Computed values

When Li$_{3}$Ga (#225) (uniaxial strain ∥ [111]: -1%) is calculated with DFT-PBE, the volume is 16 Å3/atom.
When Au$_{4}$PF (#215) is calculated with PBE+D3(BJ), the volume is 22 Å3/atom.
When CdZn$_{3}$Te$_{4}$ (#156) (uniaxial strain ∥ [0001]: +0.5%) is calculated with DFT-PBE, the volume is 31 Å3/atom.
When TiV$_{4}$Mo (#216) (uniaxial strain ∥ [001]: +1.6%) is calculated with CHGNet 0.3.0 (machine-learned potential), the volume is 14 Å3/atom.
When CrV4N5 (R-3m) (at 8 GPa) is calculated with DFT-PBEsol, the volume is 8 Å3/atom.
We ran DFT-r2SCAN on CaLa$_{2}$Te$_{4}$ (#122) and found that its volume is 33 Å3/atom.
We ran DFT-PBE on Ba$_{4}$HgSnS$_{6}$ (#164) and found that its volume is 30 Å3/atom.
When alpha-cadmium(II) sulfate is calculated with SevenNet-0 (machine-learned potential), the volume is 13 Å3/atom. When it is measured, the volume is 12.12 Å³/atom (diffraction).
When hafnium titanate (#119) (P = 10 GPa) is calculated with PET-OMAD-S+D3(BJ) (machine-learned potential), the volume is 12 Å3/atom.
When WMo$_{3}$Se$_{8}$ (#25) is calculated with GFN1-xTB (tight binding) (remark: doubtful: it relaxed to a cell whose proportions differ from the given one's by over 8%), the volume is 20 Å3/atom.
We ran SevenNet-0+D3(BJ) (machine-learned potential) on HfZrGe$_{2}$O$_{8}$ (#82) and found that its volume is 11 Å3/atom.
When WMoSTe$_{3}$ (#156) (uniaxial strain ∥ [11$\bar{2}$0]: -1%) is calculated with rev-vdW-DF2, the volume is 23 Å3/atom.
We ran PET-MAD-S 1.6 (machine-learned potential) on Ta$_{4}$Nb$_{3}$C$_{7}$ (#166) ((0001)-plane biaxial strain: -3%) and found that its volume is 11 Å3/atom.
We ran DFT-PBE on W$_{2}$TiVO$_{8}$ (#71) (remark: not the ground state) and found that its volume is 11 Å3/atom.
When Cd$_{2}$SeTe (#156) is calculated with LAK, the volume is 34 Å3/atom.
When NaMgAs (#129) ((001)-plane biaxial strain: -1.5%) is calculated with DFT-PBEsol, the volume is 22 Å3/atom. Experiment gives unstrained NaMgAs (P4/nmm) a volume of 23.18 Å³/atom (diffraction).